Computed values

1. RhCo3 (P-6m2): r²SCAN+rVV10 calculated energy band gap 0.00 eV
2. AgCuIn2 (P-6m2), on the lattice of PdCuIn2: hybrid DFT (HSE06) calculated energy band gap 0.00 eV
3. beta-SbO2: M06-HF calculated energy band gap 10.04 eV [observed: SbO2 (phase not stated): optical gap 2.95 eV (UV spectroscopy)]
4. UPb (Pm-3m): HSE03 calculated energy band gap 0.00 eV
5. CuSnS3 (R-3): HSE06+D3(BJ) calculated energy band gap 0.00 eV
6. Hf2NbSnS8 (P2/m), +2% uniaxial strain along [001], other dimensions held: HSE06+D3(BJ) calculated energy band gap 0.00 eV
7. Li3NbS2Se2 (Cmm2), +1.6% biaxial strain in the (100) plane: DFT (r2SCAN) calculated energy band gap 2.77 eV
8. ZnCd4S4Se (P1), -0.5% uniaxial strain along [010]: DFT (r2SCAN) calculated energy band gap 1.55 eV
9. Pd9AgBi2 (P4/mmm), at 6 GPa: vdW-DF-C09 calculated energy band gap 0.00 eV
10. Ru2CuAl6 (C2/m), -1.2% uniaxial strain along [100]: vdW-DF-cx calculated energy band gap 0.00 eV
11. Cd2Mn2SSe3 (P1), +2.4% uniaxial strain along [001]: AK13 calculated energy band gap 2.75 eV
12. MoCu3Co2 (P-6m2), on the lattice of MoRu3Co2: vdW-DF-C09 calculated energy band gap 0.00 eV
13. Pt2Pb3 (P-3m1), on the lattice of Pt2In3: r²SCAN+SOC calculated energy band gap 0.00 eV
14. Ca5Pb4Al (P4/mmm): M06-SX calculated energy band gap 0.00 eV
15. Cu3VSe2Te2 (Cmm2), Cmm2 order: PBEsol0 calculated energy band gap 2.02 eV
16. Sc4Ag2ZnAl (R-3m): hybrid DFT (HSE06) calculated energy band gap 0.00 eV
17. In4Ga2P5As (P3m1), +4.5% uniaxial strain along [1-100]: evGW0@r²SCAN calculated energy band gap 0.69 eV
18. GeH3BCl5NSi (P2_1/m), at 1 GPa: HSE12 calculated energy band gap 6.65 eV
19. BaCdO2 (P3_121): DFT (PBEsol) calculated energy band gap 1.67 eV
20. InGa3Al4Sb8 (R3m): DFT (PBEsol) (remark: doubtful: the gap is so narrow that the bands may be crossed or inverted) calculated energy band gap 0.13 eV
21. TiW2S8 (P-3m1), on the lattice of HfW2S8: r²SCAN+D3(BJ) calculated energy band gap 0.49 eV
22. K2PdF3Cl (Amm2): DFT (LDA) calculated energy band gap 1.20 eV
23. ordered Sn0.6Si0.4 (Imma): SCAN+rVV10 calculated energy band gap 0.00 eV
24. PdTa2Te5Se (Cm): optB86b-vdW calculated energy band gap 0.00 eV
25. Mg3Au4Al (I4/mmm): hybrid DFT (HSE06) calculated energy band gap 0.00 eV
26. Ni2Ag2In5Bi (P3m1), at 2 GPa: DFT (LDA) calculated energy band gap 0.00 eV
27. AsCl5 (P21/c): DFT (LDA) calculated energy band gap 0.93 eV
28. ordered HfS0.5Se1.5 (P3m1), -1% biaxial strain in the (0001) plane: hybrid DFT (HSE06) calculated energy band gap 1.08 eV [observed: unstrained HfS0.5Se1.5 (alloy, P-3m1): band gap 1.35 eV (300 K, optical absorption edge)]
29. C10H6F6N2O2 (P-1), at 4 GPa: rVV10 calculated energy band gap 2.57 eV
30. SnGeSSe (P2_1/m): GW (G₀W₀@PBEsol) calculated energy band gap 1.09 eV
31. TiVMoGa4 (I-4m2): hybrid DFT (HSE06) calculated energy band gap 0.00 eV
32. In2Ga2BSb5 (R3m): hybrid DFT (HSE06) calculated energy band gap 0.00 eV